Calculated properties

Crystal; Symmetry; Case; Method; Calculated band gap [eV]; experimental value
(11-20)-oriented ordered Al0.5Ga0.5N surface; P3m1, no. 156; 4.7 Å slab; DFT (PBE); 1.66; -
trigonal Te; P3121; (0001) surface, 10.0 Å film; DFT (PBE); 0.00; bulk Te (P3221): band gap = 0.32 eV
PtNiSi2; Pm, no. 6; -; DFT (PBEsol); 0.00; -
IGZO; R3m, no. 160; -; HSE06 hybrid DFT; 2.96; InGaZnO4 (R-3m): band gap = 3.5 eV (single crystal)
ordered In0.5Al1.5O3; R3, no. 146; -; SCAN; 4.17; -
Sn2GeSeTe2; P3m1; (11-20) surface, 8.5 Å film; DFT (PBEsol); 0.53; -
luzonite-type In0.25Ga0.75N; -; -; DFT (PBE); 0.83; In0.25Ga0.75N (alloy, wurtzite, P63mc): band gap = 2.71 eV (film, spectroscopic ellipsometry)
(100)-oriented melilite-type La2Si3N4O3 surface; -; 7.8 Å slab; DFT (PBEsol); 1.71; -